Calculated properties

[PBEsol] CePd2Si2 [I4/mmm], -0.8% biaxial strain in the (001) plane: D(E_F) = 1.067 states/eV per atom, spin polarization ratio near the Fermi energy = 8.76 %, maximum local spin moment = 0.172 μ_B, strain energy = 1.178 meV atom⁻¹, average in-plane stress (σ_xx + σ_yy)/2 (tensile > 0) = -1.279 GPa [measured: unstrained CePd2Si2 (tetragonal ThCr2Si2 type, I4/mmm): ordered moment 0.7 μB (for Ce, neutron scattering)]
[HSE06@PBE] MoS2, isolated sheet, strained +2.4% along both in-plane axes: electron affinity χ = 4.30 eV